First-principles data

compound & symmetry & case & experimental value & functional & result \\
\hline
Zr2TaCo3 & Cm & - & - & DFT-PBEsol & density 9.799 g/cm³; mean distance to the nearest neighbour 2.426 Å; lattice constant a 10.22 Å; lattice constant b 4.010 Å; lattice constant c 8.963 Å; β of the conventional cell 94.63 ° \\
rock-salt stannous sulfide & - & - & a = 5.8 Å (diffraction); SnS (herzenbergite, Pnma): density = 5.197 g/cm³ (calculated from X-ray cell) & DFT-PBEsol & density 5.306 g/cm³; mean distance to the nearest neighbour 2.868 Å; lattice constant a 5.736 Å; mean distance from the S site to its 6 nearest neighbours 2.868 Å \\
AuBiPF & P3m1 & - & - & PBE+D3(BJ) & density 8.347 g/cm³; mean distance to the nearest neighbour 2.413 Å; lattice constant a 4.159 Å; lattice constant c 6.055 Å; mean distance from the Bi site to its 4 nearest neighbours 2.472 Å \\
monoclinic Ta2N2PF & Pc & - & - & PBE+D3(BJ) & density 9.108 g/cm³; mean distance to the nearest neighbour 2.131 Å; lattice constant a 6.029 Å; lattice constant b 5.172 Å; lattice constant c 5.240 Å; β of the conventional cell 101.0 ° \\
trigonal WSn2S3Se3 & P3m1 & - & - & rev-vdW-DF2 & density 6.113 g/cm³; mean distance to the nearest neighbour 2.595 Å; lattice constant a 3.629 Å; lattice constant c 17.97 Å; mean distance from the W site to its 6 nearest neighbours 2.545 Å \\
hexagonal V2NbN3 & P-6m2 & - & - & DFT-PBE & density 6.923 g/cm³; mean distance to the nearest neighbour 2.113 Å; lattice constant a 2.830 Å; lattice constant c 8.189 Å; mean distance from the V site to its 6 nearest neighbours 2.097 Å \\
rhombohedral AuCu4 & R-3m & - & - & DFT-PBEsol & density 11.67 g/cm³; mean distance to the nearest neighbour 2.529 Å; lattice constant a 2.672 Å; lattice constant c 31.16 Å; mean distance from the Cu site to its 12 nearest neighbours 2.613 Å \\
triclinic Li2Ga2SiGe3O12 & P1 & - & - & DFT-PBE & density 4.341 g/cm³; mean distance to the nearest neighbour 1.774 Å; lattice constant a 5.514 Å; lattice constant b 6.655 Å; lattice constant c 6.667 Å; mean distance from the Ga site to its 6 nearest neighbours 2.025 Å \\
SnCd4STe4 & R3m & - & - & rev-vdW-DF2 & density 6.773 g/cm³; mean distance to the nearest neighbour 2.974 Å; lattice constant a 4.263 Å; lattice constant c 51.92 Å; mean distance from the Cd site to its 6 nearest neighbours 3.008 Å \\
monoclinic YScSi2O7 & C2/c & C2 ordering, 33% unlike pairs & - & DFT-PBE & density 3.620 g/cm³; mean distance to the nearest neighbour 1.738 Å; lattice constant a 10.36 Å; lattice constant b 8.858 Å; lattice constant c 6.754 Å; β of the conventional cell 116.6 ° \\
HfV3Nb2N6 & P3m1 & - & - & DFT-PBEsol & density 8.632 g/cm³; mean distance to the nearest neighbour 2.116 Å; lattice constant a 3.006 Å; lattice constant c 14.77 Å; mean distance from the V site to its 6 nearest neighbours 2.072 Å \\
rhombohedral ZrSi5N8 & R-3m & - & - & DFT-PBEsol & density 4.420 g/cm³; mean distance to the nearest neighbour 1.844 Å; lattice constant a 5.641 Å; lattice constant c 14.05 Å; mean distance from the Zr site to its 6 nearest neighbours 2.090 Å \\